Computed values

V [Im-3m] by PBEsol -> bulk modulus B0 197 GPa; vs expt.: bulk modulus 160 GPa (bcc)
fcc palladium, [001] axis strained uniaxially by +2.4% by r2SCAN -> calculated band gap 0.00 eV; vs expt.: unstrained Pd (Fm-3m): band gap 0 eV (a metal, no gap)
1T-lithium titanium disulfide by PBEsol -> phonon-limited in-plane resistivity ρab at 300 K 58.64 μΩ cm, ρc (phonon-limited, 300 K) 209.7 μΩ cm, electron-phonon coupling strength λ 0.698, electronic MFP λe (T = 300 K) 1.986 nm
InBP2 [P3m1, No. 156] by PET-OMAD-S (machine-learned potential) (remark: without LO-TO splitting) -> highest Γ-point phonon frequency 692 cm⁻¹
HfWAlC [P-6m2, No. 187] by r2SCAN -> D(E) averaged from about 0.2 eV below to about 0.2 eV above EF 0.527 states/eV per atom
VSe (vanadium(II) selenide) [P6_3/mmc, No. 194], using the NiSe cell parameters by PBEsol -> total magnetic moment per atom 0.55 μB/atom
Sr2PbO3 [Immm, No. 71] by MACE-MPA-0 (machine-learned potential) -> lowest optical-branch frequency at the BZ center (negative for an imaginary mode) -164.5 cm⁻¹
rock-salt SnTe [Fm-3m], at 6 GPa by PBE -> aggregate compressional wave velocity VP 3.998 km s⁻¹, transverse acoustic velocity vT in polycrystalline form 2.201 km s⁻¹, Debye temperature from elastic constants 237.2 K; vs expt.: SnTe (Fm-3m) at ambient pressure: longitudinal speed of sound 3.23 km/s (298 K), transverse speed of sound 1750 m/s (ultrasonic pulse echo); SnTe (cubic, Fm-3m) at ambient pressure: Debye temperature 132 K
rock-salt sodium bromide by PBEsol -> mean atomic volume 25.9 Å3/atom; vs expt.: volume 26.64 Å³/atom (diffraction)
WMoIrCu [Pmm2, No. 25] by LDA -> D(E) averaged from about 0.2 eV below to about 0.2 eV above EF 0.662 states/eV per atom, average Fermi velocity 4.142 10⁵ m/s
TiNbC2 [R-3m, No. 166], using the TiCrC2 cell parameters by LDA -> D(E) averaged from about 0.2 eV below to about 0.2 eV above EF 0.279 states/eV per atom, average Fermi velocity 6.708 10⁵ m/s
PdAuInSb [P3m1, No. 156] by r2SCAN (remark: without LO-TO splitting) -> highest Γ-point phonon frequency 175 cm⁻¹
MgPd3 [I4/mmm, No. 139] by r2SCAN -> D(E) averaged from about 0.2 eV below to about 0.2 eV above EF 0.587 states/eV per atom, average Fermi velocity 3.122 10⁵ m/s, direction-averaged Drude plasma frequency 3.798 eV, ωp (basal plane) 3.789 eV, free-carrier plasma energy in the c direction 3.816 eV, product of resistivity and electron mean free path, averaged over directions 17.41 10⁻¹⁶ Ω m²
Heusler LiAg2Sn [Fm-3m, No. 225] by PET-OMat-S (machine-learned potential) (remark: without LO-TO splitting) -> highest Γ-point phonon frequency 256 cm⁻¹
rhombohedral Sb [R-3m], +1% uniaxial strain along [1-100] by PBEsol -> cell parameter a 4.348 Å, length of lattice vector c 11.03 Å, crystal density 6.766 g/cc, mean nearest-neighbor separation 2.923 Å, min. Sb–1NN distance 2.923 Å, distance from antimony to the furthest atom in its first coordination sphere 3.304 Å; vs expt.: unstrained Sb (A7, alpha-arsenic type, R-3m): a = 4.3, c = 11.252 Å; unstrained Sb (R-3m): density 6.7 g/cm³ (cast)
InW3 [Fm-3m] by PBEsol -> formation enthalpy 0.57 eV per atom